## Co-Cu compound Co₃Cu in No. 59
DFT-LDA results
DOS near E_F (about ±0.4 eV): 1.159 states/eV per atom
spin polarization near the Fermi level: -66.44 %
maximum spin magnetic moment on a single atom: 1.590 μ_B

## Ta2Co in I4/mcm, Ni substituting for Ta, 1 in 16
SOGGA results
remark: doubtful: it includes the strain energy of another functional's geometry
substitutional energy: 0.7 eV

## Mg-La-Zn-In compound MgLaZnIn₂ in No. 119, (100) surface, 4.5 Å thick
HSE06 hybrid DFT results
WF: 3.6 eV

## magnesium vanadium oxide (MgV₂O₄) in No. 141
HSE06 hybrid DFT results
DOS near E_F (about ±0.4 eV): 0.001 states/eV per atom
maximum spin magnetic moment on a single atom: 1.636 μ_B
measured: ordered moment = 0.7 μB (for V, neutron diffraction)

## Y-Sc-Ru-Ag compound YScRuAg in No. 99, (110) surface, 4.7 Å thick
optB88-vdW results
remark: doubtful: it includes the strain energy of another functional's geometry
surface energy σ: 1.4 J m-2

## La-Ga compound La₅Ga₂ in No. 15, (001) surface, 4.3 Å thick
mBEEF results
remark: doubtful: it includes the strain energy of another functional's geometry
surface energy σ: 0.9 J m-2

## gallium selenide (GaSe), neutral gallium on the selenium site in a sheet, 36-site supercell
DFT-LDA results
net spin magnetic moment per cell: 1 μ_B
maximum spin magnetic moment on a single atom: 0.264 μ_B

## AgSO4 in I-4, (100) surface, 5.9 Å film
HSEsol results
DOS near E_F (about ±0.2 eV): 0.414 states/eV per atom

## 4H-silver iodide, ultrathin sheet, 1-layer-thick film
rVV10 results
conduction band minimum below the vacuum level: 4.0 eV

## ZnSiO3 in Ibam, Sb substituting for Si, 1 in 12
v2-sregTM results
calculated maximum gap around the Fermi energy: 2.228 eV
calculated highest occupied to lowest unoccupied eigenvalue gap: 0.866 eV

## V5Ge in Cmmm, (100) surface, 10.3 Å film
PET-OMAD-S (machine-learned potential) results
surface energy σ: 2.4 J m-2

## InGaAl2Se6 in Cm
r2SCAN+D3(BJ) results
calculated band-gap energy: 1.3 eV

## AgP₃O₈ in No. 12, (110) surface, 4.1 Å thick
DFT-LDA results
remark: doubtful: it includes the strain energy of another functional's geometry
surface energy σ: 0.4 J m-2

## Co-Pt-Ni compound CoPt₂Ni in No. 166
GGA-PBEsol results
longitudinal wave speed c_L in a polycrystal: 5.031 km s⁻¹
speed of sound (shear waves, polycrystal): 2.683 km s⁻¹
Debye temperature from elastic constants: 379.2 K

## Fe-Ni-Cu compound Fe₂Ni₃Cu in No. 123
EAM (force field) results
atomic volume: 11 Å3/atom

## Li2SiSe3 in Cmc21
HSE06 hybrid DFT results
electron effective mass m*: 0.52 m_e